According to PET-MAD-S 1.6 (machine-learned potential), rhombohedral Pb2SSe (R-3m, No. 166) has a volume of 28.1 Å³/atom. At the PET-OMat-S (machine-learned potential) level, trigonal Al2GaPAs2 (P3m1, No. 156) shows a volume of 22.7 Å³/atom. According to LDA, Hf2ZrS4Se2 (Cm) has a volume of 21.7 Å³/atom. At the LDA level, ZrSSe (P3m1) shows a volume of 22.4 Å³/atom. According to PET-OMAD-S (machine-learned potential), Ag2Cu2ZnCd (Imm2) has a volume of 15.8 Å³/atom. At the LDA level, rhombohedral GeSb2SeTe3 (R3m, No. 160) shows a volume of 28.1 Å³/atom. According to PBE, LaYAl2O6 (P4/mmm) has a volume of 10.7 Å³/atom. According to SevenNet-l3i5 (machine-learned potential), orthorhombic PdNi3 (Pmmn, No. 59) has a volume of 12.1 Å³/atom. At the PBEsol level, K5BaSrSb3 (I-4m2) shows a volume of 41.8 Å³/atom. According to PBE, triclinic WMoV2O8 (P1, No. 1) has a volume of 10.3 Å³/atom. According to MACE-MPA-0 (machine-learned potential), trigonal SnNiAuIn (P3m1, No. 156) has a volume of 20.4 Å³/atom. At the LDA level, rhombohedral Nb4Li3KO12 (R3, No. 146) shows a volume of 11.0 Å³/atom. According to LDA, orthorhombic Ti2PbBaO6 (Imm2, No. 44) has a volume of 12.2 Å³/atom. At the LDA level, GeSc2SeTe3 (Imm2) shows a volume of 26.1 Å³/atom. At the PBE level, monoclinic Ga5P2N2As (Cm, No. 8) shows a volume of 17.2 Å³/atom. At the r²SCAN level, monoclinic CrWSi4 (C2/m, No. 12) shows a volume of 12.6 Å³/atom. At the MACE-MPA-0 (machine-learned potential) level, Hg2SSe (Pmn21) shows a volume of 29.0 Å³/atom. At the r2SCAN+D3(BJ)-ATM level, monoclinic NbTa5 (P2/m, No. 10) shows a volume of 17.9 Å³/atom. At the PBEsol level, FeB-type NiY (Pnma, No. 62) shows a volume of 19.3 Å³/atom. Experimentally, NiY (Pnma) has a volume of 20.34 Å³/atom (diffraction). According to PET-OMat-S (machine-learned potential), trigonal Ga2NP (P3m1, No. 156) has a volume of 16.1 Å³/atom. According to Tersoff (force field), rhombohedral SiC (R3m, No. 160) has a volume of 10.5 Å³/atom. Experimentally, SiC (P3m1) has a volume of 10.34 Å³/atom (diffraction). At the LDA level, orthorhombic NiFeB2 (Pmc21, No. 26) shows a volume of 7.5 Å³/atom. At the PET-MAD-S 1.6 (machine-learned potential) level, trigonal Sn6GaAlZr10 (P-31m, No. 162) shows a volume of 21.5 Å³/atom. According to r2SCAN+rVV10, cubic Al3ScN4 (Pm-3m, No. 221) has a volume of 9.2 Å³/atom. According to PET-OMat-S (machine-learned potential), orthorhombic Hf3P2Se2S (Amm2, No. 38) has a volume of 20.5 Å³/atom. At the GFN1-xTB (tight binding) level, trigonal Al6SbP2As3 (P31m, No. 157) shows a volume of 21.9 Å³/atom. At the r²SCAN level, BaSr2Ti3O9 (P-3m1) shows a volume of 12.3 Å³/atom. According to PBE, Ga2Al3As5 (R3m) has a volume of 23.6 Å³/atom. According to PET-MAD-S 1.6+D3(BJ) (machine-learned potential), tetragonal CaSrF4 (P4/mmm, No. 123) has a volume of 14.7 Å³/atom. According to PBEsol, trigonal Fe9MnTi2N3 (P-3m1, No. 164) has a volume of 10.1 Å³/atom. According to LDA, monoclinic NbTaPdS6 (Cm, No. 8) has a volume of 18.0 Å³/atom. According to PBEsol, monoclinic NbTaTi2O8 (Pm, No. 6) has a volume of 11.1 Å³/atom.